Simulation summary

HfGe2 (space group Cmcm), +0.75% biaxial strain in the (001) plane by PBEsol => V/N 17.6 Å³ per atom [observed: unstrained HfGe2 (Cmcm): volume = 18.03 Å³/atom (diffraction)]
ZrSn₂Ga (space group No. 139) by HSEsol => calculated energy gap 0.00 eV
NaLiTiF₆ (space group No. 149) by HSE06 => calculated smallest valence-to-conduction band gap at the same k-point 7.071 eV
Mg₃Zn₃S₂Se₂Te₂ (space group No. 5) by r2SCAN+SOC => electron band mass 0.19 m_0
barium hexafluoronickelate(IV) (BaNiF₆) (space group No. 166) by r²SCAN (remark: without LO-TO splitting) => highest optical phonon frequency at Γ 634 cm^-1
AgGePSe (space group No. 160) by PET-OMat-S (machine-learned potential) => single-crystal elastic constant C44 20.27 GPa, Hill-averaged Poisson ratio 0.356, longitudinal sound velocity v_l (polycrystalline) 3.913 km s⁻¹, shear sound speed (polycrystalline) 1.848 km s⁻¹, Debye temperature from elastic constants 215.2 K
Ti₂Ni₃ (space group No. 12) by r²SCAN (remark: without LO-TO splitting) => highest optical phonon frequency at Γ 305 cm^-1
SiGe₃O₈ (space group No. 10) by r2SCAN+rVV10 => E_form -2.15 eV atom⁻¹
La₂HfO₅ (space group No. 63) by HSE06 => calculated energy gap 5.08 eV
Nb₄Mo (space group No. 87) by r²SCAN => electronic DOS in a window of about ±0.2 eV centered on the Fermi energy 1.120 states/eV per atom, direction-averaged Drude plasma frequency 7.415 eV, ħω_p,ab 7.031 eV, Drude plasma frequency for light polarized along c 8.129 eV, direction-averaged ρλ 5.377 10⁻¹⁶ Ω m², ab-plane ρ × λ 6.082 10⁻¹⁶ Ω m²
GaBP₂ (space group No. 160) by HLE17 => hole effective mass m_h* harmonically averaged over directions 0.304 m_0
Ca₂HgO₂Cl₂ (space group No. 12) by PBEsol (remark: without LO-TO splitting) => highest optical phonon frequency at Γ 596 cm^-1
CaLa₇Zn₂ (space group No. 38) by SevenNet-0 (machine-learned potential) => shear sound speed (polycrystalline) 0.971 km s⁻¹, Debye temperature from elastic constants 101.9 K
Ga₄Te₅Se (space group No. 1) by r²SCAN => E_form -0.45 eV atom⁻¹
Ca₂Ag (space group No. 140) by r2SCAN+SOC => calculated energy gap 0.00 eV
Zr₃Ti₂NbN₆ (space group No. 12) by r²SCAN => electronic DOS in a window of about ±0.4 eV centered on the Fermi energy 0.417 states/eV per atom, ω_max(Γ) of the simulation cell 599.8 cm^-1, mixing enthalpy with respect to P4/mmm ZrNbN₂ and P4/mmm ZrTiN₂ -7.741 meV atom⁻¹